Crystal & Space group & Case & experiment & Functional & Remark & Calculated min. direct gap [eV] \\
\hline
α-quartz SiO2 & P3221 & - & SiO2 (P42/mnm): optical gap 8.75 eV (single crystal, 290 K, optical absorption threshold) & hybrid DFT (HSE06) & - & 7.876 \\
K2PbSnI6 & P4/mmm, #123 & - & - & HSE06@PBE & - & 1.278 \\
InScAl2N4 & P-42m, #111 & using the InGaAl2N4 cell parameters & - & hybrid DFT (HSE06) & - & 4.194 \\
GaB5As6 & Pmm2 & - & - & DFT (PBEsol) & doubtful: the gap is so narrow that the bands may be crossed or inverted & 0.220 \\
ordered Si0.625Ge0.375 & P-43m, #215 & -1.2% isotropic strain within the (111) plane & - & revPBE & - & 0.511 \\
MgLa2TiO6 & R-3 & - & - & r2SCAN0 & - & 5.964 \\
Pb2SnTiO6 & P4mm, #99 & +2% biaxial strain in (001), no Poisson relaxation & - & HSEsol & - & 3.297 \\
ScGe2SbTe5 & P3m1 & - & - & HSEsol & - & 0.665 \\
LaYbAl2O6 & P-3m1, #164 & at a pressure of 10 GPa & - & hybrid DFT (HSE06) & 4f levels left out & 5.826 \\
Al3Ta3N8 & Pm, #6 & +1.5% biaxial strain in (001), no Poisson relaxation & - & HSE06@PBE & - & 3.799 \\
CdZnTeSe & R3m, #160 & sheared by +3.6% between the [1-100] and [0001] axes & - & HSE06@PBE & - & 1.526 \\
RuFeTe4 & P2/m, #10 & +2% strain along the [010] axis, no transverse cell relaxation & - & DFT (PBEsol) & doubtful: the gap is so narrow that the bands may be crossed or inverted & 0.807 \\
Ba2ZnSb2 & Ibam, #72 & using the Ba2ZnBi2 cell parameters & - & HSE06@PBE & - & 1.009 \\
PbCdSn2S4 & C2/m, #12 & -2.25% biaxial strain in (100), no Poisson relaxation & - & HSE06@PBE & - & 0.922 \\
MgZn2S3 & P3m1, #156 & +2% isotropic strain within the (0001) plane & - & PBE0 & - & 4.254 \\
Sc2Ga2SbN5 & I-4m2, #119 & - & - & DFT (PBEsol) & - & 0.743 \\
cubic BaZrO3 & - & initial space group R3m & smallest direct gap 4.86 eV (cubic perovskite, UV-visible transmittance) & GW (G0W0 from PBE) & - & 4.821 \\
AuAlCl4 & C2/m, #12 & - & - & HSE06@PBE & - & 3.141 \\
SrAl2HfO6 & P4/mmm, #123 & - & - & DFT (PBEsol) & - & 2.768 \\
ordered Mg0.5Zn0.5S & Cm, #8 & -1.2% isotropic strain within the (001) plane & - & DFT (PBE) & - & 2.734 \\
ScInAl2O6 & R3, #146 & - & - & DFT (PBE) & - & 3.611 \\
CaSrSn2O6 & P4/mmm, #123 & at a pressure of 6 GPa & - & PW91 & - & 2.736 \\
SnZn2Te3 & P3m1, #156 & at a pressure of 2 GPa & - & DFT (PBE) & - & 1.047 \\
tetragonal PbTiO3 & - & +2% isotropic strain within the (001) plane & - & WC & - & 1.862 \\
Zn2Ga3AlO8 & R-3m, #166 & +1.5% biaxial strain in (0001), no Poisson relaxation & - & DFT (PBE) & - & 2.718 \\
In2AlSb3 & I-4m2, #119 & - & - & DFT (r2SCAN) & - & 0.702 \\
ordered SnS1.5Se0.5 & P3m1, #156 & at a pressure of 1.5 GPa & - & PBEsol+D3 & - & 0.928 \\
Cs2AgBiIBr5 & I4mm, #107 & - & - & HSE06@PBE & - & 3.125 \\
Ge2As2STe4 & R3m & +2% biaxial strain in the (0001) plane, other dimensions held & - & rev-vdW-DF2 & - & 0.413 \\
ordered Mg0.5Zn0.5O & P-4m2, #115 & sheared by +3.6% between the [100] and [001] axes & Mg0.5Zn0.5O (alloy, P63mc): band gap 4.5 eV (film) & HSE06@PBE & - & 3.822 \\
ScYO3 & R-3c, #167 & using the ScLuO3 cell parameters & - & HSE06+D3(BJ) & - & 5.179 \\
ScAl5N6 & P3m1, #156 & - & - & DFT (LDA) & - & 3.179 \\